{"formula": "Tl4Cu11Sn3O18", "sg": "C2/m, monoclinic", "xc": "r2SCAN+U+rVV10", "average volume per atom [Å3/atom]": 14.5}
{"formula": "Ta3Au2C", "sg": "P3m1, trigonal", "xc": "DFT (r2SCAN)", "average volume per atom [Å3/atom]": 16.0}
{"formula": "NaNi2AlO6", "sg": "P2/m, monoclinic", "xc": "r2SCAN+U+rVV10", "average volume per atom [Å3/atom]": 10.9}
{"formula": "Hf2Ta8CuC9N2", "sg": "R-3m, rhombohedral", "xc": "DFT (r2SCAN)", "average volume per atom [Å3/atom]": 11.6}
{"formula": "ReO2", "sg": "Pbcn", "xc": "DFT (r2SCAN)", "average volume per atom [Å3/atom]": 10.4, "expt.": "volume = 10.41 Å³/atom (diffraction)"}
{"formula": "Lu3Bi5O12", "sg": "P212121, orthorhombic", "xc": "r2SCAN+U", "average volume per atom [Å3/atom]": 15.8}
{"formula": "CaCdHf2O6", "sg": "R-3", "xc": "DFT (r2SCAN)", "average volume per atom [Å3/atom]": 13.3}
{"formula": "CsLa4AlTiTa4O20", "sg": "P-1, triclinic", "xc": "DFT (r2SCAN)", "average volume per atom [Å3/atom]": 15.2}
{"formula": "CsPd2S3", "sg": "R-3m, rhombohedral", "xc": "r2SCAN+rVV10", "average volume per atom [Å3/atom]": 24.8}
{"formula": "Hg2Ta2O7", "sg": "Imma, orthorhombic", "xc": "hybrid DFT (HSE06)", "average volume per atom [Å3/atom]": 13.1}
{"formula": "Zr3Co2CuSn3", "sg": "Imm2, orthorhombic", "xc": "DFT (r2SCAN)", "average volume per atom [Å3/atom]": 19.4}
{"formula": "TaC", "sg": "P63/mmc", "xc": "DFT (r2SCAN)", "average volume per atom [Å3/atom]": 11.1, "expt.": "TaC (Fm-3m): volume = 11.04 Å³/atom (diffraction)"}
{"formula": "Co2NiAl3", "sg": "P-3m1, trigonal", "xc": "DFT (r2SCAN)", "average volume per atom [Å3/atom]": 11.6}
{"formula": "Cu2NiO4", "sg": "C2/c, monoclinic", "xc": "r2SCAN+U+rVV10", "average volume per atom [Å3/atom]": 9.6}
{"formula": "Pb18Ti5WO36", "sg": "Cm, monoclinic", "xc": "r2SCAN+rVV10", "average volume per atom [Å3/atom]": 15.7}
{"formula": "CaScHf2ON3", "sg": "P4/nmm, tetragonal", "xc": "DFT (PBEsol)", "average volume per atom [Å3/atom]": 11.7}